Computed values

## NiW3 [Fm-3m, #225]
DFT-PBEsol results
remark: without LO-TO splitting
highest zone-center phonon: 193 cm-1

## δ-gallium selenide
PBE0@PBE results
theoretical band gap: 2.15 eV
lab value: GaSe (P63mc): band gap = 3.5 eV (film, 1 layer, 77 K, scanning tunnelling spectroscopy)

## Ge2O8SiSn [Imm2, #44], +1.5% biaxial strain in the (100) plane
DFT-PBEsol results
lattice constant a: 6.229 Å
lattice constant b: 6.466 Å
lattice constant c: 5.942 Å
density: 5.828 g/cm³
mean distance to the nearest neighbour: 1.863 Å
shortest distance from Si to its first shell of neighbours: 1.816 Å

## ordered Sc0.5Al0.5N [P3m1, #156], at 20 GPa
DFT-PBEsol results
change in volume: -13.34 %